TPSS predicts that W7Mo [P-4m2] (+2% uniaxial strain along [110]) (remark: doubtful) has a density of states within about 0.2 eV of the Fermi level of 0.396 states/eV per atom.
GGA-PBE predicts that TaGe [F-43m, #216] has a density of states within about 0.2 eV of the Fermi level of 0.825 states/eV per atom and a mean Fermi velocity of 3.799 10⁵ m/s.
GGA-PBEsol gives CuTaS3 [Amm2] (on the lattice of NaTaS3) a density of states within about 0.2 eV of the Fermi level of 0.259 states/eV per atom.
revPBE predicts that GaTe [P63/mmc, #194] (at the lattice parameters of GaSe) has a density of states within about 0.2 eV of the Fermi level of 0.042 states/eV per atom.
DFT-LDA predicts that ZnMg3 [P63/mmc] has a density of states within about 0.2 eV of the Fermi level of 0.317 states/eV per atom.
WC predicts that ordered AlP0.5Sb0.5 [P4/mmm, #123] has a density of states within about 0.2 eV of the Fermi level of 0.477 states/eV per atom.
r²SCAN gives PbPt3S4 [Pmmm, #47] a density of states within about 0.2 eV of the Fermi level of 0.388 states/eV per atom.
GGA-PBE gives ordered CuTe0.5Se0.5 [P-6m2, #187] a density of states within about 0.2 eV of the Fermi level of 0.571 states/eV per atom and a mean Fermi velocity of 6.156 10⁵ m/s.
GGA-PBE predicts that HfScTi2Si4 [Pm, #6] has a density of states within about 0.2 eV of the Fermi level of 0.471 states/eV per atom.
GGA-PBEsol predicts that Fe3MnPt3Ni [P2/m] has a density of states within about 0.2 eV of the Fermi level of 0.761 states/eV per atom, a spin polarisation near the Fermi level of -28.20 % and a largest spin moment on one atom of 3.322 μB.
GGA-PBEsol gives TaNb2P3 [P-3m1] a density of states within about 0.2 eV of the Fermi level of 0.685 states/eV per atom.
r²SCAN gives ThNi2Ge2 [I4/mmm, #139] ((001) biaxial strain, ε = +1.5%) a density of states within about 0.2 eV of the Fermi level of 0.514 states/eV per atom, an energy relative to the unstrained cell of 5.480 meV/atom and a mean in-plane stress, positive in tension of 3.400 GPa.
r²SCAN gives ordered TiSi0.5Ge0.5 [P2/m, #10] (under uniaxial strain of -3.6% in the [100] direction) a density of states within about 0.2 eV of the Fermi level of 0.465 states/eV per atom, an energy relative to the unstrained cell of 9.951 meV/atom and a uniaxial stress, positive in tension of -6.239 GPa.
GGA-PBEsol predicts that RuCoSi2 [P4/mmm, #123] has a density of states within about 0.2 eV of the Fermi level of 0.461 states/eV per atom.
rev-vdW-DF2 gives Li4Mg [C2/m, #12] ((001) biaxial strain, ε = +3%) a density of states within about 0.2 eV of the Fermi level of 0.484 states/eV per atom, an energy relative to the unstrained cell of 4.111 meV/atom and a mean in-plane stress, positive in tension of 1.052 GPa.
GGA-PBEsol predicts that cubic perovskite SrRuO3 has a density of states within about 0.2 eV of the Fermi level of 0.590 states/eV per atom, a spin polarisation near the Fermi level of 8.87 % and a largest spin moment on one atom of 0.945 μB. In experiments on SrRuO3 (perovskite, Pnma), the ordered moment is 1.4 μB (for Ru, neutron diffraction).
GGA-PBEsol gives V3Mn3Sn2 [Amm2, #38] ((001) biaxial strain, ε = -0.8%) a density of states within about 0.2 eV of the Fermi level of 0.895 states/eV per atom, a spin polarisation near the Fermi level of 25.63 %, a largest spin moment on one atom of 1.431 μB, an energy relative to the unstrained cell of 1.358 meV/atom and a mean in-plane stress, positive in tension of -1.829 GPa.
WC gives Bi [Im-3m, #229] a density of states within about 0.2 eV of the Fermi level of 0.643 states/eV per atom and a mean Fermi velocity of 13.71 10⁵ m/s.
DFT-LDA predicts that Si2CGe [P3m1] (+0.8% uniaxial strain along [11-20]) has a density of states within about 0.2 eV of the Fermi level of 0.181 states/eV per atom.
GGA-PBE gives Ni4SiGe [P-6m2] a density of states within about 0.2 eV of the Fermi level of 0.575 states/eV per atom.
GGA-PBEsol gives SnTiC2 [R-3m, #166] (pressure: 1.5 GPa) a density of states within about 0.2 eV of the Fermi level of 0.212 states/eV per atom and a mean Fermi velocity of 5.148 10⁵ m/s.
GGA-PBE predicts that TaMo5 [P2/m, #10] (under uniaxial strain of -1.5% in the [010] direction) has a density of states within about 0.2 eV of the Fermi level of 0.501 states/eV per atom.
r2SCAN+rVV10 predicts that WMoP2I2 [P-6m2, #187] has a density of states within about 0.2 eV of the Fermi level of 0.661 states/eV per atom.
optB88-vdW gives CsCl-type YAg a density of states within about 0.2 eV of the Fermi level of 0.663 states/eV per atom, a mean Fermi velocity of 5.358 10⁵ m/s, a shear modulus (Hill average) of 29.29 GPa, a Young's modulus (Hill average) of 77.32 GPa, an elastic constant C11 of 101.4 GPa and an elastic constant C12 of 56.49 GPa. In experiments on YAg (Pm-3m), the C11 is 102.4 GPa (300 K, experiment quoted from Morris et al. 2004) and the C12 is 54 GPa (300 K, experiment quoted from Morris et al. 2004).